Simulation summary

crystal	space group	system	functional	remark	result	experiment
ScInAlN3	No. 156	neutral vacancy on the N sublattice (next to 3 Al and 3 Sc), supercell size: 24 atoms, reference: pure elements	MACE-MPA-0 (machine-learned potential)	-	defect formation enthalpy ΔH_f 3.71 eV	-
IrPd2NiGe2	No. 115	-	PET-OMat-S (machine-learned potential)	-	atomic volume 14.9 Å3/atom	-
ZrMoIr2Si2	Pmn21	-	MACE-MPA-0 (machine-learned potential)	without LO-TO splitting	highest optical phonon frequency at Γ 355 cm-1	-
Nb2C(10-10)	No. 164	13.5 Å thin film	DFT (PBEsol)	-	workfunction 3.34 eV	-
antifluorite Li2Se(111)	-	10.3 Å thin film	r2SCAN meta-GGA	-	E_vac − E_VBM 4.81 eV	-
WMo2(110)	No. 139	11.1 Å thin film	optB88-vdW	doubtful: it includes the strain energy of another functional's geometry	surface energy 3.18 J/m^2	-
LaFeSi	P4/nmm	(100) surface, 6.1 Å film	r2SCAN meta-GGA	doubtful	N(E) within ~0.2 eV of E_F 1.109 states/eV per atom	-
FeNbO4	No. 65	-	revPBE	not the ground state	largest on-site spin moment 3.960 μ_B	-
MoRuN2(11-20)	No. 194	5.7 Å thin film	r²SCAN+rVV10	doubtful: it includes the strain energy of another functional's geometry	surface energy 2.30 J/m^2	-
ordered Sn0.375Ge0.125Si0.5C	No. 160	-	DFT (PBEsol)	-	atomic volume 12.6 Å3/atom	-
Ga4YInAl4N10	No. 6	-	DFT (PBEsol)	doubtful	hole effective mass (harmonic mean over directions) 0.807 mₑ	-
As2Se3	No. 12	-	r²SCAN+D3(BJ)	-	lattice parameter a 13.62 Å; b-axis length 3.730 Å; unit-cell edge length c 9.472 Å	a = 13.37, b = 3.73, c = 9.31 Å (powder, diffraction, on the paper's own axes)
AgAl3	No. 123	neutral Al interstitial, 32-atom supercell at -1% equibiaxial strain parallel to (001), Ag-rich growth conditions	PET-OMat-S (machine-learned potential)	-	defect formation enthalpy ΔH_f 2.70 eV	-
HfN(10-10)	No. 194	8.2 Å thin film	DFT (PBE)	-	workfunction 3.83 eV	HfN (Fm-3m): work function 3.7 eV
Sn2HfGeSi2N8	No. 6	neutral vacancy on the N sublattice (site 1 of 8), supercell size: 28 atoms, reference: pure elements	DFT-LDA	-	defect formation enthalpy ΔH_f 1.59 eV	-
cubic SrF2(311)	-	10.6 Å thin film	WC	-	surface energy 1.06 J/m^2	SrF2 (fluorite, Fm-3m): surface energy 0.356 J/m² (controlled cleavage)
ZrMoN2	No. 187	neutral Zr antisite on the Mo site, supercell size: 36 atoms	DFT (PBEsol)	-	N(E) within ~0.4 eV of E_F 0.249 states/eV per atom	-
ordered AlP0.5As0.5(110)	No. 31	3.4 Å thin film	DFT (PBEsol)	-	electron affinity (EA) 3.19 eV	-
ordered GaAs0.8Sb0.2(010)	No. 44	10.2 Å thin film	DFT (PBEsol)	-	electron affinity (EA) 4.31 eV	-
arsenopyrite (FeAsS)	-	(010) surface, 11.2 Å thin film	DFT (PBE)	doubtful: it includes the strain energy of another functional's geometry	surface energy 1.18 J/m^2	-
In2GaP3	P3m1	(11-20) surface, 4.1 Å film	r2SCAN meta-GGA	-	E_vac − E_VBM 5.71 eV	-
FeCo2	-	(0001) film, about 12 Å thick ({111} on the underlying cubic axes), with Pt for the outermost Co	DFT (PBE)	-	N(E) within ~0.2 eV of E_F 0.762 states/eV per atom; spin polarization ratio near the Fermi energy -46.28 %; largest on-site spin moment 2.659 μ_B	-
ordered Cs0.5Rb0.5ZnBr3	No. 187	-	DFT (PBE)	-	average electron effective mass 0.33 mₑ	-
half-Heusler NiZnSb	-	-	revPBE	-	N(E) within ~0.4 eV of E_F 0.366 states/eV per atom	-
ordered PbHf0.5Ti0.5O3	No. 99	neutral O interstitial, supercell size: 30 atoms, reference: pure elements	r²SCAN+rVV10	-	defect formation enthalpy ΔH_f 1.18 eV	-
Bi4O4TeSe	No. 65	-	r2SCAN meta-GGA	-	hole effective mass (harmonic mean over directions) 0.431 mₑ; formation energy referenced to the I4/mmm phases of Bi2O2Se and Bi2O2Te 7.941 meV atom⁻¹	-
ScGeSbTe4	-	freestanding sheet	vdW-DF	doubtful	electron affinity (EA) 4.48 eV	-
AlSb(100)	No. 119	16.3 Å thin film	PET-OMAD-S (machine-learned potential)	-	surface energy 0.53 J/m^2	-
Pd2Pt4Ge3(010)	No. 38	11.5 Å thin film	DFT (PBE)	-	surface energy 1.28 J/m^2	-
ordered Sn0.25Si0.75(110)	No. 12	11.6 Å layer with hydrogen surface passivation	r2SCAN meta-GGA	-	E_surf with the bulk solid and H2 molecules as reference states 0.252 J/m^2	-
GeSiCSn	No. 156	neutral Sn antisite on the Ge site, supercell size: 36 atoms	DFT (PBE)	-	average outward displacement of the defect's nearest neighbors 0.102 Å; maximum host-atom displacement 0.140 Å	-
SnGeSiN4	No. 11	-	PET-OMat-S (machine-learned potential)	-	Debye characteristic temperature from elastic data 531.9 K	-